DFT results

GGA-PBEsol gives MnPb4 [Fmmm] (+2% biaxial strain in the (001) plane, other dimensions held) (remark: not the ground state) a largest spin moment on one atom of 3.488 μB, an energy relative to the unstrained cell of 7.428 meV/atom and a mean in-plane stress, positive in tension of 2.097 GPa.
mTASK gives cubic antiperovskite Ca3GeO [Pm-3m, no. 221] (+3% isotropic strain within the (001) plane) an onset of strong absorption (10 per μm) of 1.765 eV, a reflectance at 589 nm of 27.72 %, a refractive index at 589 nm of 3.069, an extinction coefficient at 589 nm of 0.654, a refractive index at 193 nm of 0.939 and an extinction coefficient at 193 nm of 1.594.
PET-OMAD-S (machine-learned potential) predicts that GaAl6P6Sb [R3m, no. 160] has a lowest optical phonon at the zone centre (negative if imaginary) of 41.27 cm⁻¹.
EAM (force field) predicts that PdAg [P21/m, no. 11] (in the unit cell of AuAg) has a shear modulus (Hill average) of 25.38 GPa, a Young's modulus (Hill average) of 69.51 GPa, a Poisson's ratio (Hill average) of 0.369, a longitudinal speed of sound in a polycrystal of 3.406 km/s, a transverse speed of sound in a polycrystal of 1.551 km/s and an elastic Debye temperature of 203.0 K.
DFT-LDA gives Sc4Te3Se [Cmmm, no. 65] (uniaxial [100] strain of -1.2%) a density of states within about 0.2 eV of the Fermi level of 0.658 states/eV per atom.
r2SCAN meta-GGA predicts that Ni3GeS4 [Pmm2, no. 25] has a density of states within about 0.2 eV of the Fermi level of 0.740 states/eV per atom.
GGA-PBEsol predicts that La2Bi4O8BrCl [I4/mmm] has a hole mass (harmonic mean over directions) of 0.928 m_e.
PBEsol+DMFT gives LiScNiSi [F-43m] a computed band gap of 0.7 eV.
WC predicts that tetrataenite (FeNi) has a magnetic moment of 1.6 μB per atom. In the lab, FeNi (alloy, Fm-3m) shows a saturation moment per atom of 1.64 μB (magnetic induction).
r2SCAN meta-GGA gives RuCo2NiRh2Al6 [Pmm2, no. 25] a formation energy of -0.8 eV per atom.
MACE-MPA-0 (machine-learned potential) predicts that Ti3W3Al2C4 [P3m1, no. 156] (uniaxial [0001] strain of -1.6%) has an energy relative to the unstrained cell of 3.394 meV/atom and a uniaxial stress, positive in tension of -5.475 GPa.
GGA-PBEsol gives Ti4NiRh [P4/mmm, no. 123] a density of states within about 0.2 eV of the Fermi level of 0.680 states/eV per atom.
HISS gives Ti3Al [P63/mmc] (+2.4% biaxial strain in the (10-10) plane) an energy relative to the unstrained cell of 12.99 meV/atom and a mean in-plane stress, positive in tension of 5.518 GPa.
SevenNet-l3i5 (machine-learned potential) predicts that Zn5HgSe3Te3 [P3m1, no. 156] has a lowest optical phonon at the zone centre (negative if imaginary) of 20.36 cm⁻¹.
HSE06+D3 predicts that C12H8N2O4 [P-1, no. 2] (remark: doubtful) has a hole mass (harmonic mean over directions) of 3.589 m_e.
HSE12 predicts that Mg2TiO4 [Imma, no. 74] (external pressure of 8 GPa) has a computed smallest direct gap of 5.738 eV.